Zn_Fe in rhombohedral Mg₂Fe₃P (space group R-3m) (1 out of 12) was studied in DFT-HSE06 (remark: not the ground state; doubtful), where its substitution energy equals -0.79 eV.
Within DFT-r2SCAN, N_C (site 2 of 7) in monoclinic TiHf₅NbC₇ (space group Cm) (1 out of 21) is found to have a substitution energy of -1.99 eV.
A neutral Zr-on-Ru antisite in ZrRuAu2 (space group P4/mmm) (32-atom cell, from the pure elements) was studied in DFT-HSE06 (remark: doubtful: it includes the strain energy of another functional's geometry), where its defect formation energy equals 1.11 eV.
Within DFT-r2SCAN, triclinic CuZn₂P₂O₈ (space group P-1) is found to have a volume of 11.1 Å³ per atom.
tetragonal IrPdNi₄Ge₄Si₂ (space group I4mm) was studied in DFT-r2SCAN, where its transverse speed of sound in a polycrystal equals 2.462 km/s and its elastic Debye temperature equals 343.6 K.
Within BLYP, the (101) surface of AgIn8 (space group I4/mmm) (8.2 Å film) (remark: doubtful) is found to have a density of states within about 0.2 eV of the Fermi level of 0.355 states/eV per atom.
orthorhombic Ga₂AlN₃ (space group C222₁) was studied in DFT-PBEsol, where its calculated band gap equals 2.44 eV. In the lab, Ga2AlN3 (alloy, P63mc) shows a band gap of 4.09 eV (film, photoluminescence peak).
Within PET-OMAD-S (machine-learned potential), tetragonal NbRhPtPd (space group I-4m2) is found to have a shear modulus (Hill average) of 105.7 GPa, a Young's modulus (Hill average) of 276.6 GPa, an elastic constant C11 of 328.4 GPa, an elastic constant C12 of 192.5 GPa, an elastic constant C13 of 192.3 GPa and an elastic constant C33 of 362.9 GPa.
tetragonal La₅PtZn₄(110) surface (space group P4/mmm) (film 5.2 angstroms in thickness) was studied in DFT-r2SCAN, where its mean distance to the nearest neighbour equals 2.973 Å, its distance between the film's outermost nuclei equals 3.184 Å and its shortest distance between two atoms equals 2.846 Å.
Within DFT-HSE06, Sn_Al (site 1 of 3) in tetragonal Sr₂MgIn₃Al₄ (space group P-4m2) (1 out of 16) is found to have a substitution energy of 0.15 eV.
monoclinic AlSc₂GaN₄ (space group P2/m) was studied in DFT (LDA), where its calculated band gap equals 0.97 eV.
tetragonal Hf₃Fe₂Ni (space group P4/mmm) was studied in DFT-r2SCAN, where its lattice constant a equals 3.114 Å and its lattice constant c equals 9.539 Å.
trigonal GeSeO (space group P3₁) was studied in DFT-HSE06 (remark: doubtful: two programs disagree under PBEsol), where its mean distance from O to its 2 nearest neighbours equals 1.768 Å.
Within HSE12s, monoclinic Ni₇Zn₃ (space group C2/m) is found to have a calculated band gap of 0.00 eV.
Within DFT-r2SCAN, trigonal Y₃Sb₂S(10-10) surface (space group P-3m1) (film 7.2 angstroms in thickness) is found to have a mean distance to the nearest neighbour of 2.837 Å, a distance between the film's outermost nuclei of 6.156 Å and a shortest distance between two atoms of 2.611 Å.
A 2D sheet of rhombohedral RhSb₃S₈ (space group R-3m) (2-layer) was studied in r²SCAN+rVV10, where its density of states within about 0.2 eV of the Fermi level equals 0.471 states/eV per atom.